| compound | space group | method | result | lab value |
|---|---|---|---|---|
| Hf1 Li3 S6 V2 | C2/m | DFT-HSE06 | calculated least direct gap 1.17 eV; calculated band gap with spin-orbit coupling 1.15 eV | - |
| Cl5 K1 La1 Na1 | C2/c | DFT-HSE06 | calculated least direct gap 6.13 eV; calculated band gap with spin-orbit coupling 6.05 eV | - |
| wolframite-type gallium tantalate | - | GW (G₀W₀@r2SCAN) | calculated least direct gap 5.80 eV; quasiparticle weight at valence top 0.77; quasiparticle weight at conduction bottom 0.82; calculated band gap with spin-orbit coupling 5.59 eV; calculated least direct gap with spin-orbit coupling 5.77 eV | band gap = 4.61 eV (powder, diffuse reflectance) |
| K2NaIrF6 | Fm-3m | DFT-HSE06 | calculated least direct gap 4.64 eV; calculated band gap with spin-orbit coupling 4.35 eV; calculated least direct gap with spin-orbit coupling 4.35 eV | - |
| Cl1 H6 N2 Tl1 | C2/c | r2SCAN+rVV10 | calculated least direct gap 3.76 eV; calculated band gap with spin-orbit coupling 3.64 eV | - |
| cesium hexafluoroiodate(V) (CsIF₆) | R-3 | DFT-HSE06 | calculated least direct gap 5.29 eV; calculated band gap with spin-orbit coupling 4.84 eV; calculated least direct gap with spin-orbit coupling 4.84 eV | - |
| C₆H₄N₆ | P2₁/c | DFT-HSE06 | calculated least direct gap 3.93 eV; calculated band gap with spin-orbit coupling 3.93 eV | - |
| C₁₃H₁₄CdCl₂N₂ | P2/c | DFT-HSE06 | calculated least direct gap 4.19 eV; calculated band gap with spin-orbit coupling 3.83 eV | - |